Computed values

| Compound | Symmetry | Functional | Result | observed |
|---|---|---|---|---|
| VS (vanadium sulfide) | I4$_{1}$md | PBE | net moment 0.00 μB per atom | - |
| Cl6 O4 S3 | C2 | r2SCAN+D4 | energy of formation -0.56 eV per atom | - |
| FeCl3 | R-3 | PBE+U | volume 28.4 Å³ per atom | FeCl3 (P-3): volume = 23.11 Å³/atom (diffraction) |
| TlYI$_{4}$ (thallium yttrium iodide) | P$\bar{1}$ | r2SCAN | density 4.93 g/cm³; energy above competing phases 38 meV/atom; cohesive energy 3.19 eV/atom | - |
| Br8 N3 P3 | P1 | r2SCAN | theoretical band gap 2.81 eV | - |
| Cl3 Fe1 O1 Pd1 | P2$_{1}$/m | HSE06 | theoretical least direct gap 2.22 eV; density 3.37 g/cm³ | - |
| N1 O2 Rb2 Ta1 | Cmcm | HSEsol | energy of formation -1.80 eV per atom | - |
| LiCo$_{3}$O$_{5}$ (lithium cobalt oxide) | P$\bar{1}$ | r2SCAN+U | volume 8.9 Å³ per atom | - |